Calculated properties

Within DFT-r2SCAN, PbSnSeTe (No. 99) is found to have a mean atomic volume of 31.6 Å³/atom.

Measurements on UPS (P4/nmm) find a volume of 19.34 Å³/atom (diffraction). UPS (I4/mmm) was studied in DFT-PBEsol, where its mean atomic volume equals 17.7 Å³/atom.